LiAsBr4 (C2/m); vdW-DF-cx (remark: without LO-TO splitting); ω_max(Γ): 313 cm-1
InAl2 (I4/mmm), at 4 GPa; DFT (PBE) (remark: without LO-TO splitting); ω_max(Γ): 284 cm-1
cubic Ca2LiGe (F-43m); PET-OMAD-S (machine-learned potential) (remark: without LO-TO splitting); ω_max(Γ): 277 cm-1
tetragonal SnZrO3 (P4mm); MACE-MPA-0 (machine-learned potential) (remark: without LO-TO splitting); ω_max(Γ): 575 cm-1
half-Heusler ZrCoBi, uniaxial strain ε = -0.75% along [110]; PET-OMAD-S (machine-learned potential) (remark: without LO-TO splitting); ω_max(Γ): 224 cm-1
hexagonal Cr4AlSnC2 (P-6m2); PET-OMat-S (machine-learned potential) (remark: without LO-TO splitting); ω_max(Γ): 636 cm-1
NaLiTe2 (P63/mmc); DFT-LDA (remark: without LO-TO splitting); ω_max(Γ): 247 cm-1
orthorhombic Ge2Si (Imm2); GFN1-xTB (tight binding) (remark: without LO-TO splitting); ω_max(Γ): 324 cm-1
B1 CsBr, (001) plane strained biaxially by -4.5%; DFT (r2SCAN) (remark: without LO-TO splitting); ω_max(Γ): 103 cm-1 [expt.: unstrained CsBr (Pm-3m): highest zone-centre phonon = 76.39 cm⁻¹ (measured phonon dispersion)]
rhombohedral BAlAsSb (R3m); DFT (PBEsol) (remark: without LO-TO splitting); ω_max(Γ): 601 cm-1
monoclinic CdHg2Te3 (C2), uniaxial strain ε = -1.5% along [100]; DFT (PBE) (remark: without LO-TO splitting); ω_max(Γ): 174 cm-1
hexagonal InBNP (P-6m2); PBE+D3 (remark: without LO-TO splitting); ω_max(Γ): 723 cm-1
hexagonal SnO2 (P6_3mc); PBE+D3(BJ) (remark: without LO-TO splitting); ω_max(Γ): 538 cm-1 [expt.: SnO2 (rutile, P42/mnm): highest zone-centre phonon = 776 cm⁻¹ (single crystal, B2g, Raman)]
rhombohedral LiInTi2O6 (R3); SevenNet-0 (machine-learned potential) (remark: without LO-TO splitting); ω_max(Γ): 680 cm-1
tetragonal Li4AsH (I4_1/a), uniaxial strain ε = -0.75% along [001]; DFT (PBEsol) (remark: without LO-TO splitting); ω_max(Γ): 936 cm-1
WMo3 (Cmmm), -3% uniaxial strain along [010]; PET-OMAD-S (machine-learned potential) (remark: without LO-TO splitting); ω_max(Γ): 256 cm-1